formula & space group & system & functional & remark & result & measured \\
\hline
Ag3Te6BrCl2 & P1 & at 6 GPa & HSE06 hybrid DFT & - & calculated band gap 0.00 eV & - \\
GeSiO$_{4}$ & I4$_{1}$md, No. 109 & ε$_{biax}$ = -1.5% in the (001) plane & DFT (PBEsol) & - & static dielectric constant 12.0 & - \\
C$_{4}$H$_{7}$I$_{2}$NS$_{2}$ & Cc, No. 9 & +2.4% [010] uniaxial strain, lateral dimensions fixed & r2SCAN meta-GGA & - & mean distance to the nearest neighbour 1.411 Å; shortest distance from N to its first shell of neighbours 1.322 Å; longest distance from N to its first shell of neighbours 1.464 Å & - \\
BeSiN$_{2}$ & P3m1, No. 156 & - & r2SCAN meta-GGA & - & volume 8.4 Å³ per atom & BeSiN2 (Pna21): volume 8.36 Å³/atom (diffraction) \\
Ti$_{2}$V$_{3}$Rh & R-3m, No. 166 & constrained to the Hf$_{2}$V$_{3}$Rh lattice & HSE06 hybrid DFT & - & density of states within about 0.2 eV of the Fermi level 0.287 states/eV per atom; shear modulus (Hill average) 66.10 GPa; Young's modulus (Hill average) 169.8 GPa; elastic constant C11 202.4 GPa; elastic constant C12 81.08 GPa; elastic constant C13 97.07 GPa & - \\
HfZrPt2AlBi & I-4, No. 82 & - & PET-OMAD-S+D3(BJ) (machine-learned potential) & - & volume 20.3 Å³ per atom & - \\
SrTiIrAl & F-43m & - & DFT (PBEsol) & - & volume 17.8 Å³ per atom & - \\
chalcopyrite AgAlS$_{2}$ & - & ε$_{biax}$ = -2% in the (100) plane & HSE06 hybrid DFT & - & lattice constant c 10.17 Å; density 3.930 g/cm³; mean distance to the nearest neighbour 2.327 Å; shortest distance from S to its first shell of neighbours 2.247 Å; longest distance from S to its first shell of neighbours 2.571 Å; strain normal to the (100) plane 2.506 % & unstrained AgAlS2 (chalcopyrite, I-42d): a = 5.707, c = 10.28 Å (298 K), density 3.94 g/cm³ \\
CsRbSrH$_{4}$ & Cmcm, No. 63 & constrained to the CsRbCaH$_{4}$ lattice & DFT (PBEsol) & - & mean distance to the nearest neighbour 2.456 Å; mean distance from the Sr site to its 6 nearest neighbours 2.305 Å & - \\
WCoGe & Pnma & - & N12 & - & density of states within about 0.4 eV of the Fermi level 0.684 states/eV per atom & - \\
TaNi$_{2}$Al$_{5}$ & I4/mmm, No. 139 & - & HSE06 hybrid DFT & - & calculated band gap 0.00 eV & - \\
Cu$_{2}$GaFeO$_{4}$ & P-6m2, No. 187 & - & MACE-MPA-0 (machine-learned potential) & without LO-TO splitting & highest zone-center phonon frequency 656 cm⁻¹ & - \\